DFT results

Crystal  Space group  Case  Method  Remark  Result  experimental value
MoTe₂  -  two-dimensional structure, in-plane strain: +3.6%, biaxial  PBE  -  calculated band gap 0.83 eV  -
In3Sn  C2/m  -  PBEsol  -  lowest Γ-point phonon frequency excluding acoustic modes (imaginary reported as negative) 17.89 cm^-1  -
cubic HfPtSi  F4̄3m  -  PET-OMat-S+D3(BJ) (machine-learned potential)  -  vL (polycrystal) 4.662 km/s; vt (polycrystal) 2.447 km/s; Debye temperature (elastic) 308.9 K  -
fluorite-type NiSi₂  -  ε_[001] = +3%, uniaxial  PBEsol  -  lowest Γ-point phonon frequency excluding acoustic modes (imaginary reported as negative) 299.9 cm^-1  -
cubic LiAg₂Ga  Fm3̄m  -  PBEsol+D3(BJ)  doubtful: it includes the strain energy of another functional's geometry  formation energy per atom -0.23 eV atom⁻¹  -
tetragonal VNbC₂  P4/mmm  -  PBE  -  mass per unit volume 6.788 g/cm^3; average nearest-neighbor distance ⟨dNN⟩ 2.167 Å; unit-cell parameter a 3.078 Å; unit-cell parameter c 4.334 Å; V-site bond length averaged over the 6 nearest neighbours 2.173 Å  -
buetschliite (K₂CaC₂O₆)  -  uniaxial [11̄00] strain of +4.5%, laterally clamped  PBEsol  without LO-TO splitting  highest phonon wavenumber at q = 0 (without LO–TO splitting) 1401 cm^-1  unstrained K2CaC2O6 (R-3m): highest zone-centre phonon 1401 cm⁻¹ (Raman spectroscopy)
hexagonal Hf₃P₂S₃  P6̄2m  uniaxial [112̄0] strain of +3.6%, laterally clamped  PBEsol  -  calculated band gap 0.00 eV  -
rhombohedral In₃AlO₆  R3  -  PBE  -  mean atomic volume 11.9 Å3/atom  -
tetragonal rutile SnO₂  -  -0.8% (001) biaxial strain  PET-MAD-S 1.6 (machine-learned potential)  -  strain energy 1.560 meV/atom; mean in-plane stress (negative in compression) -2.618 GPa  -
trigonal MgZnO₂  P3m1  ε_[112̄0] = -2.4%, uniaxial  rigid-ion Morse (force field)  -  mean atomic volume 11.8 Å3/atom  -
tetragonal Zn₄SnSe₅  I4/mmm  -  PBEsol  -  mass per unit volume 6.446 g/cm^3; average nearest-neighbor distance ⟨dNN⟩ 2.613 Å; unit-cell parameter a 3.849 Å; unit-cell parameter c 26.96 Å; Zn-site bond length averaged over the 6 nearest neighbours 2.703 Å  -
orthorhombic Na₆VO₅  Cmcm  -  r2SCAN  -  maximum local spin moment 0.990 Bohr magnetons  -
C16 Zr₂Ni  I4/mcm  -1.5% (100) biaxial strain  r2SCAN  -  mean density of states in a window of roughly ±0.2 eV centred on EF 0.945 states/eV per atom; strain energy 2.994 meV/atom; mean in-plane stress (negative in compression) -1.700 GPa  -
tetragonal TlGaF₄  I4̄m2  -  r2SCAN  -  formation energy per atom -2.50 eV atom⁻¹  -
LuSiGeNbO8  I-4m2  on the lattice of LaSiGeNbO8  HSE06+D3(BJ)  -  calculated band gap 4.29 eV  -